Calculated properties

With r2SCAN meta-GGA, we obtain for Pd-site Co (Co_{Pd}) in intermetallic PdCuAl2 (Fm-3m) (1/8 substitution) a lattice parameter a of 5.986 Å, a ⟨d⟩ from the doped site to its 8 NNs of 2.508 Å and a change in cell volume per atom of -1.421 %.
With r2SCAN meta-GGA, we obtain for intermetallic ZrTa3Nb4 (P4/mmm) a lattice parameter a of 4.709 Å and a unit-cell edge length c of 6.693 Å.
Calculations on Se-site Sb (Sb_{Se}) in AgSe2NbO7 (Cmcm) (1/8 substitution) with r2SCAN+D3(BJ) yield a lattice parameter a of 10.80 Å, a b-axis length of 7.763 Å, a unit-cell edge length c of 7.298 Å, a ⟨d⟩ from the doped site to its 3 NNs of 1.994 Å and a change in cell volume per atom of 0.514 %.
With r2SCAN meta-GGA, we obtain for Sb-site Sn (Sn_{Sb}) in Ca6NiSb2 (calcium nickel antimonide) (P-62m) (1/12 substitution) a lattice parameter a of 8.302 Å, a unit-cell edge length c of 4.474 Å, a ⟨d⟩ from the doped site to its 9 NNs of 3.297 Å and a change in cell volume per atom of 0.167 %.
With DFT (PBEsol), we obtain for MnFePt3Ni3 (P-4m2) a lattice parameter a of 3.694 Å and a unit-cell edge length c of 7.445 Å.
With r2SCAN meta-GGA, we obtain for intermetallic RuPtNi3Al5 (P4mm) a lattice parameter a of 2.962 Å, a unit-cell edge length c of 14.36 Å, a ρ_calc of 8.001 g/cm3, an avg. NN distance r_NN of 2.519 Å and a shortest interatomic distance of 2.490 Å.
Calculations on TiPdGe (titanium palladium germanide) (P-62m) with r2SCAN meta-GGA yield a lattice parameter a of 6.595 Å and a unit-cell edge length c of 3.721 Å. Experimentally, it has a = 6.603, c = 3.7 Å (293 K, diffraction).
With DFT (PBEsol), we obtain for Eu substituting for Sr in Sr2Pt4AlSi3 (C222) (1 in 6) a lattice parameter a of 5.998 Å, a b-axis length of 5.979 Å, a unit-cell edge length c of 10.10 Å, a ⟨d⟩ from the doped site to its 16 NNs of 3.250 Å and a change in cell volume per atom of -0.627 %.